Computed values

MoCrO4 [Pc] / r2SCAN+U / mean atomic volume 10.5 Å³ per atom
HfLa2CaO6 [R3] / HSE06 / mean atomic volume 14.9 Å³ per atom
RhScSi2 [Pnma] / PBE / mean atomic volume 15.3 Å³ per atom [measured: volume = 15.06 Å³/atom (diffraction)]
AlLiC [F-43m] / r2SCAN+rVV10 / mean atomic volume 9.7 Å³ per atom